Benchmark for HgLi3 (Fm-3m)

Lattice constant a. Calculations give 6.532 Å with GGA-PBE and 6.49 Å with GGA-PBEsol. Measurements give 6.55 Å (DO_3).

Volume. Calculations give 16.95 Å³/atom with revPBE, 17.63 Å³/atom with SevenNet-l3i5 (machine-learned potential), 17.09 Å³/atom with GGA-PBEsol, 16.66 Å³/atom with PW91, 17.38 Å³/atom with PET-OMat-S (machine-learned potential), 17.5 Å³/atom with GGA-PBE, 16.12 Å³/atom with PBE+D3(BJ), 17.04 Å³/atom with MS2, 17.66 Å³/atom with MACE-MPA-0 (machine-learned potential), 16.78 Å³/atom with PET-OMAD-S (machine-learned potential) and 17.2 Å³/atom with r²SCAN. In the lab it is 17.65 Å³/atom (diffraction).